(100) BrClTe$_{2}$ surface [C2/m, #12] / r²SCAN+rVV10 / surface formation energy: 0.2 J/m²
Mg$_{6}$N$_{8}$SeW [Pm, #6] / DFT (r2SCAN) / calculated E$_{g}$: 3.4 eV
Na2UTeO7 [Ama2] / DFT (r2SCAN) / ρ: 5.89 g/cc / decomposition energy (negative if stable): -46 meV per atom / cohesive energy per atom: 4.96 eV per atom
Er2ZnGe4 [Amm2], (013) surface / r²SCAN+rVV10 / surface formation energy: 1.0 J/m²
InOSc$_{2}$ [Cmcm, #63] / phonons alone in r²SCAN, at 300 K / electron mean free path λ at 300 K (r2SCAN, with any SOC correction): 6.0 nm / phonon-limited electrical resistivity at 300 K: 45.81 μΩ cm
wurtzite-derived Mg$_{2}$N$_{3}$Sb, gap: HSE06, wavelength: 775, thickness: 500 / r²SCAN with independent particles and HSE06's gap, at 775 nm / n at 775 nm (for ħω < direct E$_{g}$): 2.231 / Δn at 775 nm (for hν < direct E$_{g}$): 0.056
(100) double perovskite cesium sodium indium chloride surface / DFT (r2SCAN) / surface formation energy: 0.2 J/m²
AuLaO [P4/nmm, #129] / DFT (r2SCAN) / magnetic moment per atom: 0.0 μB/atom
Ag$_{2}$AlGaTe$_{4}$ [I$\bar{4}$, #82] / DD-RSH-CAM with spin-orbit coupling / calculated E$_{g}$: 1.7 eV
orthorhombic gadolinium orthoaluminate / hybrid HSE06, quasi-harmonic to first order / mean linear thermal expansivity α$_{V}$/3 at 300 K from HSE06: 6.9 10⁻⁶/K / HSE06 average coefficient of linear thermal expansion between 300 and 1000 K: 8.6 10⁻⁶/K / Grüneisen γ (300 K, HSE06): 1.38 / HSE06-calculated thermal pressure slope α$_{V}$·K$_{T}$ at 300 K: 4.04 MPa/K
B$_{2}$CrTa$_{2}$ [P4/mbm, #127] / the bands' velocities (r²SCAN, with PBEsol's spin-orbit correction) / Drude plasma frequency from r2SCAN, SOC-corrected where applicable: 2.25 eV
SbAsTe3 [C2/m] / DFT (r2SCAN) / e-ph coupling parameter for 0.1 doped holes per atom using the r²SCAN functional: 0.54 / ω$_{log}$ (r2SCAN, 0.1 holes/atom): 6.1 meV / anisotropic T$_{c}$ at a doping of 0.1 holes per atom (r2SCAN): 1.0 K / superconducting critical temperature T$_{c}$ at a hole concentration of 0.1 per atom in r2SCAN: 1.0 K
MgS$_{4}$Zn$_{3}$ [I$\bar{4}$2m, #121] / hybrid DFT (HSE06) / calculated E$_{g}$: 3.6 eV; vs observed: Zn0.75Mg0.25S (alloy, P63mc): band gap = 3.95 eV (film, 300 K, optical transmission)
Zr9TiIn2 [Pmmm] / DFT (PBEsol) / incompressibility: 102 GPa
NaBi3O4Cl2 [Amm2] / rev-vdW-DF2 / enthalpy of formation: -1.5 eV per atom
MnSiTc$_{2}$ [Fm$\bar{3}$m, #225] / DFT (r2SCAN) / shear modulus μ: 131 GPa / Young's modulus: 337 GPa
KPd4F12 [Im-3] / DFT (r2SCAN) / largest local moment: 0.71 Bohr magnetons / magnetic polarization J: 0.00 T / absolute DOS spin polarization at E$_{F}$: 0.00 % / min(E$_{non}$-FM) − E$_{FM}$: -13 meV per magnetic atom
Sr2Ga2S5 [P-3m1], temperature: 300, mass of: Sr, mass: 40.1 / Boltzmann equation in r²SCAN+rVV10, with Sr's mass set to 40.1 / directionally averaged κ$_{L}$ at 300 K from the r2SCAN phonon BTE with one element's mass altered: 5.18 W/mK / largest eigenvalue of κ$_{lat}$ (r2SCAN, phonon BTE, T = 300 K, one element's mass altered): 6.97 W/mK / lattice thermal conductivity along the least conductive direction at 300 K (BTE, r2SCAN, one element's atomic mass modified): 1.61 W/mK / lattice thermal conductivity anisotropy κ$_{max}$/κ$_{min}$ at 300 K with one element's mass changed (BTE, r2SCAN): 4.33 / orientationally averaged lattice thermal conductivity κ$_{l}$ at 300 K with monoisotopic elements and mass substitution on one species (Peierls–Boltzmann equation, r2SCAN): 5.24 W/mK / mean fractional linewidth ⟨Γ/ω⟩ at T = 300 K from the phonon BTE (r2SCAN, one element assigned a different mass): 1.73 %
Ag4(SeO4)Te [P213] / DFT (r2SCAN) / ρ: 6.65 g/cc / decomposition energy (negative if stable): 117 meV per atom / cohesive energy per atom: 3.20 eV per atom
BaYZn2Ge2 [P63/mmc] / DFT (r2SCAN) / magnetic moment per atom: 0.1 μB/atom
Ir$_{3}$Lu$_{2}$Si$_{5}$ [Ibam, #72] / DFT (r2SCAN) / phonon-limited resistivity at 300 K along the most conductive direction (r2SCAN): 72.41 μΩ cm
LiRbS$_{2}$Zn [I$\bar{4}$m2, #119], temperature: 300, grain: 50, mass of: Rb, mass: 133.0 / Boltzmann equation in r²SCAN+rVV10, with Rb's mass set to 133 / directionally averaged κ$_{L}$ at 300 K from the r2SCAN phonon BTE with one element's mass altered: 3.33 W/mK / largest eigenvalue of κ$_{lat}$ (r2SCAN, phonon BTE, T = 300 K, one element's mass altered): 3.87 W/mK / lattice thermal conductivity along the least conductive direction at 300 K (BTE, r2SCAN, one element's atomic mass modified): 2.24 W/mK / lattice thermal conductivity anisotropy κ$_{max}$/κ$_{min}$ at 300 K with one element's mass changed (BTE, r2SCAN): 1.73 / orientationally averaged lattice thermal conductivity κ$_{l}$ at 300 K with monoisotopic elements and mass substitution on one species (Peierls–Boltzmann equation, r2SCAN): 3.40 W/mK / mean fractional linewidth ⟨Γ/ω⟩ at T = 300 K from the phonon BTE (r2SCAN, one element assigned a different mass): 1.69 %
BiGdO$_{3}$ [R$\bar{3}$, #148] / DFT (r2SCAN) (remark: without scattering by spins) / r2SCAN phonon thermal conductivity in the a direction at 300 K from Boltzmann transport theory: 3.38 W/mK / component of the lattice thermal conductivity tensor along b at 300 K (DFT-r2SCAN, BTE): 3.38 W/mK / κ$_{L}$,c(300 K) from DFT (r2SCAN) + phonon BTE: 2.85 W/mK / directionally averaged lattice thermal conductivity κ$_{l}$ at 300 K for a monoisotopic composition (Peierls–Boltzmann equation, r2SCAN): 3.21 W/mK / κ$_{L}$ along the highest-κ direction at 300 K (r2SCAN, BTE): 3.38 W/mK
Cu7Al [Fm-3m] / DFT (r2SCAN) / magnetic moment per atom: 0.0 μB/atom
CaGaSn [P63/mmc] / DFT (r2SCAN) / incompressibility: 47 GPa
MgGeP2 [I-42d], (116) surface / DFT (r2SCAN) (remark: may be polar) / surface formation energy: 0.9 J/m²
BiCu7O12 [Im-3] / r²SCAN+U / incompressibility: 201 GPa
O$_{7}$Sc$_{2}$Ti$_{2}$ [C2/m, #12] / DFT (r2SCAN) / electronic contribution to the dielectric constant from r2SCAN: 4.28
(111) BiO$_{4}$Y surface [P2/c, #13] / DFT (r2SCAN) / surface formation energy: 1.0 J/m²
AgMg2AlS4 [Pmn21] / r²SCAN+rVV10 / volume per atom: 22 A^3/atom
CdCu$_{2}$Se$_{4}$Si [I$\bar{4}$2m, #121] / DFT (r2SCAN) / volume per atom: 22 A^3/atom
(001) CoFe$_{4}$Ge surface [P4/mmm, #123] / DFT (r2SCAN) / electron work function: 4.9 eV